DFT results

| crystal | symmetry | system | functional | remark | result | observed |
|---|---|---|---|---|---|---|
| SnGe3Te4 | Cm | -1.2% biaxial strain in the (001) plane | SCAN | doubtful | average electron effective mass 0.19 m₀ | - |
| B1 HfN | - | - | DFT-LDA | - | average volume per atom 11.1 Å³ per atom | volume = 11.53 Å³/atom (diffraction) |
| TaMo3S8 | Imm2 | +0.5% uniaxial strain along [010] | r²SCAN+rVV10 | - | near-Fermi-level density of states (DOS, window half-width ≈ 0.4 eV) 0.216 states/eV per atom | - |
| 4H-SiC | P6_3mc, #186 | uniaxial strain ∥ [0001]: +1% | GGA-PBEsol | without LO-TO splitting | maximum zone-center phonon frequency (no LO-TO splitting) 895 cm⁻¹ | unstrained SiC (3C (zinc blende), F-43m): highest zone-centre phonon = 797.5 cm⁻¹ (292 K, FTIR reflectance) |
| Li6NI3 | I4/m, #87 | - | GGA-PBE | - | average volume per atom 21.7 Å³ per atom | - |
| MgCo2O3 | P3m1, #156 | - | CHGNet 0.3.0 (machine-learned potential) | not the ground state | K0 97 GPa | - |
| HfPtSe4 | P2/m | - | GW (G0W0@PBE) | - | calculated VBM–CBM gap 0.57 eV | - |
| PtCu | P4mm | -1.5% uniaxial strain along [100] | MEAM (force field) | - | average volume per atom 13.5 Å³ per atom | - |
| CoNi4Si10 | Immm | - | PET-OMat-S (machine-learned potential) | - | Hill-averaged shear modulus GH 45.05 GPa; Young's modulus E in the Hill approximation 122.4 GPa; VRH Poisson's ratio 0.358; longitudinal wave speed cL in a polycrystal 6.496 km/s; isotropic aggregate VS 3.051 km/s; Debye temperature (elastic) 433.2 K | - |
| zinc-blende CdSe | F-43m | +2% biaxial strain in the (001) plane | GW (G0W0@PBE) | - | calculated VBM–CBM gap 1.14 eV | unstrained CdSe (zincblende, F-43m): band gap = 1.7 eV (300 K) |
| SiSn | P63/mmc | - | GGA-PBE | - | calculated VBM–CBM gap 0.20 eV | - |
| As4Se3S3 | - | nanosheet, uniaxial Δa/a0 = +1%, with a the shortest lattice vector | GLLB-SC | - | average electron effective mass 0.99 m₀ | - |
| WSSe | R3m, #160 | - | PBE0@PBE | - | calculated VBM–CBM gap 1.91 eV | WSSe (R3m): optical gap = 1.84 eV (film, 1 layer, photoluminescence band centre) |
| PbRuO3 | Pm-3m, #221 | - | r²SCAN | doubtful | total magnetic moment per atom 0.44 Bohr magnetons per atom | - |
| Y2ScGaN4 | R-3m, #166 | uniaxial strain ∥ [1-100]: -4.5% | HSE | - | calculated lowest direct bandgap 2.344 eV | - |
| InGa2As3 | P3m1, #156 | - | PET-OMat-S (machine-learned potential) | - | K0 54 GPa | - |
| Hf2Sn2S7Te | Cm, #8 | at 2 GPa | r²SCAN | - | longest Te bond length in the first coordination shell 2.924 Å; volume change -4.272 % | - |
| Ti2IrNiSi2 | Pmn2_1, #31 | ε_biax = +1.5% in the (100) plane | CHGNet 0.3.0 (machine-learned potential) | - | strain energy 2.246 meV/atom; average in-plane stress (σxx + σyy)/2 (tensile > 0) 1.719 GPa | - |
| BaSnO2 | P4mm, #99 | - | optB88-vdW | - | K0 53 GPa | - |
| Sn3GeO8 | Cmmm, #65 | uniaxial strain ∥ [010]: +2% | GGA-PBEsol | - | longest Sn bond length in the first coordination shell 2.119 Å; average transverse strain -0.187 % | - |
| Nd2O2Se | P-3m1, #164 | - | GGA-PBE | - | near-Fermi-level density of states (DOS, window half-width ≈ 0.2 eV) 2.274 states/eV per atom; spin polarisation near the Fermi level 100 %; largest local magnetic moment (spin contribution) 2.867 μ_B | - |
| alpha-TeO2 | - | uniaxial strain ∥ [110]: -1.2% | GGA-PBEsol | - | ε(0) 25.9 | unstrained TeO2 (P41212): static permittivity = 23.4 (single crystal, 298 K) |
| HfVO4 | Cmmm, #65 | - | LAK | - | total magnetic moment per atom 0.17 Bohr magnetons per atom | - |
| GeBiSbTe4 | - | sheet, +1.5% uniaxial strain along a shortest lattice vector | GGA-PBEsol | doubtful | E_vac − E_CBM 4.34 eV | - |